crystal; symmetry; case; functional; computed smallest direct gap [eV]; experiment
cubic hafnium silicate; F4̄3m, #216; -; HSE06; 6.359; -
monoclinic NbTa₃O₁₀; Pm, #6; +2% (001) biaxial strain, out-of-plane dimension fixed; PBE+rVV10L; 2.811; -
Sn3GeO4; Cm; -; rev-vdW-DF2; 1.728; -
orthorhombic Al₂Ga₂SbPAs₂; Aem2, #39; (010)-plane biaxial strain: -1.5%; LDA; 0.601; -
In₆Te₃SeS₂; -; sheet; PBE; 1.293; -
tetragonal GeSiO₄; I4₁/a, #88; using the ZrSiO₄ cell parameters; GLLB-SC; 2.404; -
rhombohedral carbon; R3̄, #148; -; GW (G0W0@PBE); 6.019; C (diamond, Fd-3m): smallest direct gap = 7.3 eV
orthorhombic Zr₃Ge₃N₈; Imm2, #44; -; HSEsol; 2.213; -
monoclinic AlGaIn₂O₆; Cm, #8; +2% (001) biaxial strain, out-of-plane dimension fixed; PBE0@PBE; 3.739; -
W3MoSe6Te2; P3m1; -; r2SCAN; 1.220; -
trigonal Al₂GaInS₆; P3̄m1, #164; -; HSE06@PBE; 1.954; -
tetragonal Al₂GaPAs₂; I4̄m2, #119; +3% (001) biaxial strain, out-of-plane dimension fixed; PBE0@PBE; 2.196; -
tetragonal GeSi₉; I4̄m2, #119; uniaxial strain ε = +0.8% along [100]; GFN1-xTB (tight binding); 0.412; -
orthorhombic Pb₂SbNbO₆; Amm2, #38; (001)-plane biaxial strain: +2.4%; HSE06@PBE; 1.805; -
CuPt-ordered AlGaAs₂; -; pressure: 2 GPa; PBE0@PBE; 2.420; -
Ta2O5; Cmmm; -0.5% biaxial strain in the (010) plane; LDA; 2.700; unstrained Ta2O5 (Amm2): band gap = 4.0 eV (powder, diffuse reflectance)